1T-HfSe2 (space group P-3m1) (-1.5% strain along the [11-20] axis, no transverse cell relaxation) was studied in rev-vdW-DF2, where its theoretical minimum direct energy gap equals 1.333 eV. When unstrained HfSe2 (1T, P-3m1) is measured, the smallest direct gap is 2.02 eV (reflectivity).
Within PET-OMat-S (machine-learned potential), GaVCSi (space group P3m1) (remark: without LO-TO splitting) is found to have a highest Γ-point phonon frequency of 790 cm-1.
Within HSE03, AlB5N6 (space group Amm2) is found to have a theoretical minimum direct energy gap of 4.124 eV.
ordered Ge0.25Si0.75O2 (space group C2) (uniaxially strained by +1.6% along [010]) was studied in DFT-r2SCAN, where its a equals 7.051 angstrom, its unit cell dimension b equals 7.164 angstrom, its unit-cell parameter c equals 6.936 angstrom, its mass density equals 2.700 g/cm³, its average nearest-neighbor distance ⟨d_NN⟩ equals 1.626 angstrom and its minimum first-shell distance around O equals 1.611 angstrom.
CdZnO2 (space group P3m1) was studied in DFT-PBE, where its volume per atom equals 14.6 A^3/atom.
ordered W0.75Mo0.25O3 (space group Amm2) (+2.4% strain along the [010] axis, no transverse cell relaxation) was studied in PBE0@PBE, where its theoretical bandgap equals 2.56 eV.
the strontium tin hafnium oxide SrSnHf2O6 (space group Pmm2) was studied in WC (remark: doubtful: it includes the strain energy of another functional's geometry), where its E_f equals -3.07 eV atom⁻¹.
ordered Hf0.5Zr0.5O2 (space group P-4m2) ((110)-plane biaxial strain: +1.6%) was studied in PET-OMAD-S (machine-learned potential), where its volume per atom equals 11.3 A^3/atom.
Within DFT (LDA), AlB3P4 (space group P-43m) is found to have an average electron effective mass of 0.33 m₀.
Ga2NSb (space group P3m1) (with the lattice vectors of Ga2NAs) was studied in DFT-PBEsol, where its average nearest-neighbor distance ⟨d_NN⟩ equals 2.110 angstrom and its Sb-site bond length averaged over the 4 nearest neighbours equals 2.478 angstrom.
the calcium indium nickel oxide Ca3InNiO6 (space group R-3c) was studied in DFT-r2SCAN, where its largest single-site spin moment (m_max) equals 0.990 μB.
Within vdW-DF-cx, the lead zinc sulfide PbZnS2 (space group P-6m2) (remark: doubtful) is found to have an average electron effective mass of 0.25 m₀.
Within PBE+rVV10L, alpha-cristobalite SiO2 (space group P41212) (remark: doubtful: it includes the strain energy of another functional's geometry) is found to have an E_f of -2.83 eV atom⁻¹. Measurements on SiO2 (P41212) find a formation enthalpy of -909.5 kJ/mol, or -3.142 eV/atom (α-cristobalite, 298 K).
the magnesium oxide MgO (uniaxially strained by -1.5% along [110]) was studied in DFT-HSE06, where its theoretical bandgap equals 6.25 eV. When unstrained MgO (rock-salt, Fm-3m) is measured, the band gap is 7.8 eV (approximate).
Within DFT-r2SCAN, ordered PbGe0.5Sn0.5 (space group P3m1) (P = 3 GPa) is found to have a volume per atom of 32.7 A^3/atom.
Hf4ZrN5 (space group R-3m) (+1% uniaxial strain along [11-20]) was studied in MACE-MPA-0 (machine-learned potential), where its volume per atom equals 11.8 A^3/atom.